First-principles data

crystal	symmetry	system	method	remark	result	measured
carbon dioxide (CO$_{2}$)	P3$_{2}$21, No. 154	at p = 2.5 GPa	DFT (PBEsol)	without LO-TO splitting	highest optical phonon frequency at Γ 1189 1/cm	CO2 (alpha-CO2 (cubic), Pa-3): highest zone-centre phonon = 2344 cm⁻¹ (film, 65 K, infrared transmission spectroscopy)
AlB$_{4}$As$_{5}$	R3m, No. 160	-	PET-MAD-S 1.6 (machine-learned potential)	-	mean atomic volume 15.3 Å^3/atom	-
wurtzite boron phosphide	-	-	GFN1-xTB (tight binding)	-	shear modulus (VRH average) 137.0 GPa; aggregate Young's modulus Y (VRH) 321.0 GPa; elastic stiffness constant C$_{11}$ 360.8 GPa; elastic stiffness constant C$_{12}$ 76.54 GPa; elastic stiffness constant C$_{13}$ 43.34 GPa; elastic stiffness constant C$_{33}$ 417.3 GPa	BP (F-43m): shear modulus = 136 GPa, Young's modulus = 324 GPa
SbInSe2Te	R3m	-	PBE+D3(BJ)	-	mean atomic volume 27.5 Å^3/atom	-
LiGaO2	P4/mmm	+1.6% uniaxial strain along [001]	PBE+D3	doubtful	mean atomic volume 8.5 Å^3/atom	unstrained LiGaO2 (Pna21): volume = 10.75 Å³/atom (diffraction)
Hf2Zr3O10	R-3m	+2% biaxial strain in the (0001) plane	DFT (PBEsol)	-	electron effective mass m* 0.86 m_e	-
CSi3	R3m	-1.2% biaxial strain in the (0001) plane	MACE-MPA-0 (machine-learned potential)	-	strain energy E$_{s}$ 1.245 meV/atom; average in-plane normal stress (+ tensile, − compressive) -1.072 GPa	-
Cd$_{6}$TeS$_{3}$Se$_{2}$	Cm, No. 8	-	DFT (r2SCAN)	-	computed energy gap 0.95 eV	-
GaLuGe	P$\bar{6}$m2, No. 187	-	MACE-MPA-0 (machine-learned potential)	-	elastic stiffness constant C$_{44}$ 51.21 GPa; Poisson's ratio (Voigt–Reuss–Hill average) 0.312; longitudinal sound speed in the polycrystalline material 3.632 km s⁻¹; aggregate shear-wave velocity V$_{S}$ 1.897 km s⁻¹; Debye temperature (elastic) 234.1 K	-
L11 PtCo	-	-	DFT (PBEsol)	-	mean atomic volume 13.1 Å^3/atom	PtCo (P4/mmm): volume = 13.34 Å³/atom (diffraction)
BiBa$_{2}$	I4/mmm, No. 139	-	SCAN	-	N(E) within ~0.2 eV of E$_{F}$ 0.480 states/eV per atom	-
TiSeTe	P6$_{3}$mc, No. 186	at the lattice parameters of MoSeTe	DFT (r2SCAN)	-	computed energy gap 0.00 eV	-
AlB2-type holmium diboride	-	biaxially strained by +1% in the (0001) plane	DFT (PBE)	doubtful	N(E) within ~0.2 eV of E$_{F}$ 0.675 states/eV per atom; spin polarization near the Fermi level -48.65 %	-
rhombohedral bismuth ferrite	R3c, No. 161	biaxially strained by +1.2% in the (0001) plane	MACE-MPA-0 (machine-learned potential)	-	strain energy E$_{s}$ 3.339 meV/atom; average in-plane normal stress (+ tensile, − compressive) 3.344 GPa	-
ordered NbAs$_{0.25}$P$_{0.75}$	C2, No. 5	uniaxially strained by +3% along [010]	DFT (PBEsol)	-	mean atomic volume 16.2 Å^3/atom	-
SnZrO$_{4}$	P$\bar{3}$m1, No. 164	biaxially strained by +1.5% in the (0001) plane	HSE06@PBE	-	computed minimum direct band gap 3.399 eV	-